Calculated properties

According to GW (G0W0@LDA), ordered In₀.₅Ga₀.₅P [P3m1] (-1.2% equibiaxial strain in (0001)) has a calculated minimum vertical band gap of 1.394 eV. Experimentally, unstrained In0.5Ga0.5P (alloy, F-43m) has a band gap of 1.9 eV (298 K, direct, random alloy (disordered Ga/In)). At the r²SCAN level, PbCaTi₂O₆ [P4/mmm] shows a calculated minimum vertical band gap of 2.486 eV. According to GW (G0W0@PBE), MgGeN₂ [P3m1] (under biaxial strain of +1% in the (0001) plane, other dimensions fixed) has a calculated minimum vertical band gap of 1.097 eV. As measured, MgGeN2 (Pna21) has a band gap of 4.28 eV (film, optical transmittance). According to GGA-PBEsol, ordered Al₀.₂₅Ga₀.₇₅P [P4̄3m] (under biaxial strain of +2.4% in the (001) plane, other dimensions fixed) has a calculated minimum vertical band gap of 1.436 eV. At the rev-vdW-DF2 level, Sn₂Ge₂SeTe₃ [Pm] (-0.5% equibiaxial strain in (001)) shows a calculated minimum vertical band gap of 0.423 eV. At the HSE06@PBE level, a sheet of ordered GaTe₀.₅Se₀.₅ shows a calculated minimum vertical band gap of 1.974 eV. At the GGA-PBEsol level, Ge₂TiSnO₆ [P4mm] shows a calculated minimum vertical band gap of 2.429 eV. At the HSE06@PBE level, PbZnSe2 [P3m1] shows a calculated minimum vertical band gap of 1.882 eV. At the HSE06@PBE level, ReO3-type WO₃ (+0.5% equibiaxial strain in (001)) shows a calculated minimum vertical band gap of 3.210 eV. Experiment gives unstrained WO3 (P21/c) a smallest direct gap of 3.5 eV (direct optical gap, photoelectrochemical). At the GGA-PBE level, TaVO₅ [P2₁/m] (-0.5% strain applied along the [100] axis) shows a calculated minimum vertical band gap of 1.672 eV. At the WC level, SrHfO₃ [Imma] (+1.5% equibiaxial strain in (001)) shows a calculated minimum vertical band gap of 4.034 eV. Experimentally, SrHfO3 (Pnma) has a band gap of 6.1 eV (film, spectroscopic ellipsometry). At the GGA-PBE level, Ca₄BiAs [I4mm] (remark: doubtful: the gap is so narrow that the bands may be crossed or inverted) shows a calculated minimum vertical band gap of 0.217 eV. According to GW (G0W0@PBE), HfPtS₄ [P2/m] (-1.2% equibiaxial strain in (100)) has a calculated minimum vertical band gap of 1.480 eV. At the GGA-PBEsol level, FeNiSi₂ [Pmn2₁] (-1.5% equibiaxial strain in (001)) (remark: doubtful: the gap is so narrow that the bands may be crossed or inverted) shows a calculated minimum vertical band gap of 0.087 eV. At the HSE06@PBE level, Ba₃SrNb₂O₉ [P6₃/mmc] (-1.5% equibiaxial strain in (0001)) shows a calculated minimum vertical band gap of 5.408 eV. At the GW (G0W0@PBEsol) level, InGa₃Se₃S [P3m1] (at 6 GPa) shows a calculated minimum vertical band gap of 1.573 eV. According to HSE06@PBE, ZrCl₄ [P2/c] (+1.2% equibiaxial strain in (010)) has a calculated minimum vertical band gap of 5.218 eV. At the HSE06@PBE level, MgSnO₂ [P4mm] (at 6 GPa) shows a calculated minimum vertical band gap of 2.343 eV. According to GW (G0W0@PBE), wurtzite GaP [P6₃mc] (+3% equibiaxial strain in (0001)) has a calculated minimum vertical band gap of 1.282 eV. In experiments on GaP (P63mc), the band gap is 2.19 eV (nanostructure, film, 10 K, photoluminescence excitation). At the PBE0@PBE level, ordered In₀.₅Al₀.₅P [P3m1] shows a calculated minimum vertical band gap of 2.915 eV. As measured, In0.5Al0.5P (alloy, F-43m) has a smallest direct gap of 2.61 eV (film, 6e+17 carriers per cm³, p-type cladding layer in laser structure, photoreflectance). At the HSE06@PBE level, ordered Ga₀.₄Al₀.₆Sb [C2] shows a calculated minimum vertical band gap of 1.607 eV. According to PBE0@PBE, β-GaAlO₃ [C2/m] (-1.5% strain applied along the [010] axis) has a calculated minimum vertical band gap of 5.861 eV. Measurements on GaAlO3 (alloy, R-3c) find a band gap of 6.45 eV (film, XPS energy-loss onset). According to GW (G0W0@PBEsol), cubic BaZrO₃ [Pm3̄m] (-1% equibiaxial strain in (111)) has a calculated minimum vertical band gap of 4.893 eV. As measured, unstrained BaZrO3 (cubic perovskite, Pm-3m) has a smallest direct gap of 5.3 eV (Γ-Γ). At the PBE0@PBE level, Sn3GeO8 [C2/m] (-0.8% uniaxial strain along [010]) shows a calculated minimum vertical band gap of 3.487 eV. According to GGA-PBEsol, Zr3GeSi2N8 [Pm] has a calculated minimum vertical band gap of 1.861 eV. According to LDA, NaIO2F2 [Cmcm] (+1.2% biaxial strain in the (010) plane) has a calculated minimum vertical band gap of 4.224 eV. According to GLLB-SC, Mg₂ZnO₃ [P3̄m1] (+0.75% equibiaxial strain in (0001)) has a calculated minimum vertical band gap of 5.642 eV. According to GW (G0W0@PBE), ordered SnS₁.₅Se₀.₅ [P3m1] (at 0.5 GPa) has a calculated minimum vertical band gap of 1.602 eV. At the HSE06 level, zinc-blende CdTe [F4̄3m] shows a calculated minimum vertical band gap of 1.376 eV. Experimentally, it has a band gap of 1.5 eV (zinc blende). According to GGA-PBE, PbSrHfSnO₆ [P4/mmm] has a calculated minimum vertical band gap of 2.013 eV. According to GW (G0W0@PBEsol), ordered Cd₀.₅Zn₀.₅S [P3m1] has a calculated minimum vertical band gap of 2.371 eV. According to HSE06@PBE, Ge2SiN4 [Cc] (+3% biaxial strain in the (100) plane, other dimensions held) has a calculated minimum vertical band gap of 3.454 eV.